Calculated properties

Within PET-OMat-S (machine-learned potential), WC-type MoN (P-6m2) (+2.4% shear strain between [11-20] and [0001]) is found to have a frequency of the lowest Γ-point optical mode (negative values denote imaginary frequencies) of 348.6 cm^-1.
LaMgAg2In2 (P-3m1) was studied in r²SCAN+SOC, where its average DOS within approximately ±0.2 eV of the Fermi level equals 0.563 states/eV per atom.
Hf3ScAg4 (I4mm) was studied in DFT (PBEsol), where its B0 equals 119 GPa.
trigonal TaNbSiC3 (P3m1) (using the TaCrSiC3 cell parameters) was studied in PET-OMat-S (machine-learned potential), where its frequency of the lowest Γ-point optical mode (negative values denote imaginary frequencies) equals 46.19 cm^-1.
Within rVV10, orthorhombic SiSe2 (Ibam) (under 6 GPa pressure) (remark: without LO-TO splitting) is found to have a highest optical phonon frequency at Γ of 486 cm^-1. Experiment gives SiSe2 (bulk chain structure of edge-sharing tetrahedra, Ibam) at ambient pressure a highest zone-centre phonon of 515 cm⁻¹ (Raman).
tetragonal Ca2CuInS4 (I-42m) was studied in DFT (PBEsol), where its B0 equals 54 GPa.
Within r²SCAN+SOC, tetragonal ScPt2Ni (P4/mmm) is found to have an average DOS within approximately ±0.2 eV of the Fermi level of 0.523 states/eV per atom, a maximum atom-resolved spin moment of 0.559 μ_B and a magnitude of the largest atomic orbital magnetic moment of 0.025 μ_B.
Within r2SCAN meta-GGA, monoclinic SrZn2PbTeSe3 (Pm) is found to have an electron effective mass of 0.29 m₀.